First-principles data

Compound & Space group & System & Theory & Remark & Result & lab value \\
\hline
PdNiAu6 & I4/mmm & - & AM05 & - & density of states within about 0.2 eV of the Fermi energy 0.509 states/eV per atom & - \\
Nb2Ti3V4 & P-3m1 & +2% biaxial strain in the (0001) plane, other dimensions held & hybrid DFT (HSE06) & - & density of states within about 0.2 eV of the Fermi energy 0.634 states/eV per atom; strain energy per atom 13.08 meV/atom; mean biaxial stress (tension positive) 6.564 GPa & - \\
ordered NdIn0.5Ga0.5 & P4/mmm & on the lattice of La2InGa & DFT (PBEsol) & doubtful & density of states within about 0.2 eV of the Fermi energy 2.732 states/eV per atom; ⟨vF⟩ 0.915 10⁵ m/s & - \\
Co4IrZr & F-43m & +1% uniaxial strain along [001] & DFT (PBEsol) & - & density of states within about 0.2 eV of the Fermi energy 1.266 states/eV per atom; spin polarization around the Fermi energy -64.28 %; largest atomic spin magnetic moment 1.452 μ_B; spin-orbit-induced magnetic anisotropy energy (positive for an easy axis) 0.072 meV/atom; magnetocrystalline anisotropy energy density (positive for an easy axis) 0.920 MJ/m³; element-resolved orbital moment for the most magnetic element 0.059 μ_B & - \\
InPt3 & I4/mmm & +2.4% uniaxial strain along [110], other dimensions held & hybrid DFT (HSE06) & - & density of states within about 0.2 eV of the Fermi energy 0.569 states/eV per atom; ⟨vF⟩ 4.967 10⁵ m/s; strain energy per atom 7.544 meV/atom; tension-positive uniaxial stress 5.831 GPa & - \\
Ni2Pd & P-3m1 & - & DFT (r2SCAN) & - & density of states within about 0.2 eV of the Fermi energy 1.344 states/eV per atom; ⟨vF⟩ 2.942 10⁵ m/s; spin polarization around the Fermi energy -78.71 %; largest atomic spin magnetic moment 0.854 μ_B & - \\
Zn2Si & Fm-3m & - & DFT (LDA) & - & density of states within about 0.2 eV of the Fermi energy 0.227 states/eV per atom; ⟨vF⟩ 10.33 10⁵ m/s & - \\
Al2Co3Nb & P4/mmm & - & DFT (LDA) & - & density of states within about 0.2 eV of the Fermi energy 0.514 states/eV per atom & - \\
AgCuGa2W4 & Pm & - & hybrid DFT (HSE06) & - & density of states within about 0.2 eV of the Fermi energy 0.382 states/eV per atom & - \\
B20-type GeMn & - & +3% uniaxial strain along [001] & HSE12s & - & density of states within about 0.2 eV of the Fermi energy 0.498 states/eV per atom; spin polarization around the Fermi energy -39.25 %; largest atomic spin magnetic moment 3.644 μ_B & unstrained GeMn (B20 cubic, P213): ordered moment 1.83 μB (for Mn, 10 K, neutron powder diffraction) \\
Ge2Ta & P4/nmm & - & DFT (PBEsol) & - & density of states within about 0.2 eV of the Fermi energy 0.373 states/eV per atom; polycrystalline shear modulus in the Voigt-Reuss-Hill approximation 105.2 GPa; Young's modulus (Voigt–Reuss–Hill average) 258.2 GPa; total-energy difference E − E_P6222 106.4 meV/atom; ν (Hill average) 0.228; polycrystalline longitudinal sound velocity 5.246 km s⁻¹ & - \\
Au5Pt & P-62m & - & DFT (r2SCAN) & - & density of states within about 0.2 eV of the Fermi energy 0.309 states/eV per atom; polycrystalline shear modulus in the Voigt-Reuss-Hill approximation 27.48 GPa; Young's modulus (Voigt–Reuss–Hill average) 78.17 GPa; C11 217.8 GPa; C12 164.6 GPa; C13 133.1 GPa & - \\
tetragonal CuO2Sr & - & -3.6% biaxial strain in the (100) plane, other dimensions held & DFT (LDA) & - & density of states within about 0.2 eV of the Fermi energy 0.167 states/eV per atom; ⟨vF⟩ 6.982 10⁵ m/s; strain energy per atom 36.14 meV/atom; mean biaxial stress (tension positive) -13.76 GPa & - \\
AlCo5 & P-62m & +1% biaxial strain in the (0001) plane & MS-PBEl & - & density of states within about 0.2 eV of the Fermi energy 0.796 states/eV per atom; spin polarization around the Fermi energy -56.24 %; largest atomic spin magnetic moment 1.675 μ_B & - \\
CaCu2Sn2 & P4/nmm & - & DFT (r2SCAN) & - & density of states within about 0.2 eV of the Fermi energy 0.380 states/eV per atom; total-energy difference E − E_C2/m 32.94 meV/atom & - \\
Ag2CaGe & Fm-3m & - & vdW-DF-C09 & - & density of states within about 0.2 eV of the Fermi energy 0.216 states/eV per atom; ⟨vF⟩ 8.528 10⁵ m/s; polycrystalline shear modulus in the Voigt-Reuss-Hill approximation 11.98 GPa; Young's modulus (Voigt–Reuss–Hill average) 34.08 GPa; C11 73.89 GPa; C12 72.75 GPa & - \\
Ir2MgSn2 & P-3m1 & - & hybrid DFT (HSE06) & - & density of states within about 0.2 eV of the Fermi energy 0.317 states/eV per atom; polycrystalline shear modulus in the Voigt-Reuss-Hill approximation 60.42 GPa; Young's modulus (Voigt–Reuss–Hill average) 159.0 GPa; C11 204.6 GPa; C12 97.77 GPa; C13 100.7 GPa & - \\
Pd2CuSn & P4/mmm & at 6 GPa & rev-vdW-DF2 & - & density of states within about 0.2 eV of the Fermi energy 0.384 states/eV per atom; ⟨vF⟩ 7.042 10⁵ m/s & - \\
Ba2CaO6Ta & C2/m & -0.5% biaxial strain in the (001) plane & DFT (r2SCAN) & - & density of states within about 0.2 eV of the Fermi energy 0.947 states/eV per atom; strain energy per atom 0.520 meV/atom; mean biaxial stress (tension positive) -0.854 GPa & - \\
AgPt4U & F-43m & - & hybrid DFT (HSE06) & doubtful: the cells may be in different spin or electronic states, so their differences needn't come from the stated change & density of states within about 0.2 eV of the Fermi energy 0.589 states/eV per atom & - \\
Ge2Hf2V & P4/mbm & - & optB88-vdW & - & density of states within about 0.2 eV of the Fermi energy 0.554 states/eV per atom & - \\
Ag2Al4CuPt & P3m1 & - & vdW-DF-C09 & - & density of states within about 0.2 eV of the Fermi energy 0.182 states/eV per atom & - \\
MoW2Al6 & C222 & - & OFR2 & - & density of states within about 0.2 eV of the Fermi energy 0.710 states/eV per atom & - \\
CoCu4W & F-43m & - & PBEsol+SOC & - & density of states within about 0.2 eV of the Fermi energy 0.579 states/eV per atom; largest atomic spin magnetic moment 0.819 μ_B; magnitude of the largest atomic orbital magnetic moment 0.079 μ_B & - \\
CuF6Tc & R-3 & +1.5% biaxial strain in the (0001) plane & DFT (r2SCAN) & doubtful: the average over energy may be far from the value at the Fermi level itself, and can even change the other way & density of states within about 0.2 eV of the Fermi energy 1.517 states/eV per atom & - \\
AgO6PdPt2 & Cmmm & +2.4% biaxial strain in the (001) plane, other dimensions held & DFT (r2SCAN) & - & density of states within about 0.2 eV of the Fermi energy 0.402 states/eV per atom; strain energy per atom 18.73 meV/atom; mean biaxial stress (tension positive) 10.41 GPa & - \\
As2Te5 & C2/m & +2% biaxial strain in the (100) plane & LAK & - & density of states within about 0.2 eV of the Fermi energy 0.095 states/eV per atom & - \\
Pd6SbSc & P4/mmm & -1.2% biaxial strain in the (100) plane & DFT (PBEsol) & - & density of states within about 0.2 eV of the Fermi energy 0.310 states/eV per atom; strain energy per atom 4.365 meV/atom; mean biaxial stress (tension positive) -3.692 GPa & - \\
LiO3Ru & R-3m & - & DFT (r2SCAN) & - & density of states within about 0.2 eV of the Fermi energy 0.499 states/eV per atom & - \\
As3GeZr2 & P-4m2 & - & DFT (PBEsol) & - & density of states within about 0.2 eV of the Fermi energy 0.324 states/eV per atom; polycrystalline shear modulus in the Voigt-Reuss-Hill approximation 53.89 GPa; Young's modulus (Voigt–Reuss–Hill average) 140.7 GPa; C11 201.8 GPa; C12 91.44 GPa; C13 65.69 GPa & - \\
Cu4Al & I4/m & - & AM05 & - & density of states within about 0.2 eV of the Fermi energy 0.294 states/eV per atom & - \\
CrIr5 & P-62m & - & DFT (r2SCAN) & - & density of states within about 0.2 eV of the Fermi energy 0.803 states/eV per atom & - \\